r2SCAN run on titanium (Ti) [P63/mmc] finished: imaginary dielectric function ε_2 (interband only) at 0.5 eV = 64, imaginary dielectric function ε_2 (interband only) at 0.75 eV = 53, imaginary dielectric function ε_2 (interband only) at 1 eV = 46, imaginary dielectric function ε_2 (interband only) at 1.25 eV = 32, imaginary dielectric function ε_2 (interband only) at 1.5 eV = 24, imaginary dielectric function ε_2 (interband only) at 2 eV = 21
r2SCAN+rVV10 run on Rb2MgBr4 [P21/m] finished: b-axis hole effective mass = 0.48 m₀
r2SCAN run on Zr2CoGa3 [Cm] finished: electric field gradient V_zz at Co = 5.36 ×10²¹ V/m², cobalt electric field gradient (EFG) asymmetry parameter = 0.24, unsigned quadrupole coupling constant (QCC) of Co = 54.4 MHz, highest nuclear quadrupole resonance frequency of cobalt = 11.6 MHz
r2SCAN run on Y3RhIr2InSn2 [Amm2] finished: electron occupation of the 5p subshell per tin atom = 2.7, normalized first moment of the occupied Sn 5p projected density of states about E_F = -3.09 eV
r2SCAN run on hafnium titanate (HfTiO4) [I41/a] finished: band gap pressure coefficient = 5.7 meV/GPa, calculated ∂E_g/∂(ln V) = -1.22 eV, calculated volume deformation potential of the minimum direct band gap = -1.84 eV, K = 215 GPa [experiment: HfTiO4 (columbite-type (alpha-PbO2), disordered cations, Pbcn): bulk modulus 147 GPa (ceramic, 300 K, high-pressure x-ray diffraction)]
r2SCAN run on Y2PdGa2 [P4/mbm] finished: reflectance at 450 nm = 36 %, reflectance at 550 nm = 56 %, reflectance at 633 nm = 54 %, reflectance at 650 nm = 54 %
r2SCAN run on BaPd2Sn2 [P21/m] finished: electron occupation of the 5p subshell per tin atom = 2.9, normalized first moment of the occupied Sn 5p projected density of states about E_F = -2.56 eV
r2SCAN+rVV10 run on C4H10BClN2O [P-1] finished: minimum hydrogen–nitrogen bond distance d_min = 1.04 angstrom, minimum carbon–hydrogen bond distance d_min = 1.09 angstrom, minimum carbon–nitrogen bond distance d_min = 1.16 angstrom, minimum hydrogen–boron bond distance d_min = 1.20 angstrom, minimum carbon–oxygen bond distance d_min = 1.43 angstrom, minimum carbon–chlorine bond distance d_min = 1.80 angstrom
r2SCAN+rVV10 shifted to the HSE06 gap run on Ga2BiP [I-42d] finished: long-wavelength refractive index = 3.87, electronic dielectric constant = 15.0, RI at 589 nm = 5.16, Δn(λ → ∞) = 0.018, birefringence (λ = 589 nm) = 0.309, optical absorption edge at 1 μm⁻¹ (direct transitions only) = 0.76 eV
r2SCAN run on TiWMnFe [F-43m] finished: heat of formation = -0.01 eV per atom
r2SCAN+U run on KNiTc2O8 [C2/m] finished: mean atoms-in-molecules (AIM) charge on K = 0.90 e, mean atoms-in-molecules (AIM) charge on Ni = 1.41 e, mean atoms-in-molecules (AIM) charge on Tc = 2.50 e, mean atoms-in-molecules (AIM) charge on O = -0.92 e
r2SCAN run on La12ScMg3 [P4/mmm] (remark: metallic, and in good metals electrons carry most of the heat) finished: Pugh's ductility index (B/G) = 1.39, longitudinal wave velocity = 3.17 km s⁻¹, transverse sound velocity = 1.92 km s⁻¹, average acoustic velocity = 2.12 km s⁻¹, Debye temperature = 194 K, κ_min = 0.37 W/(m·K)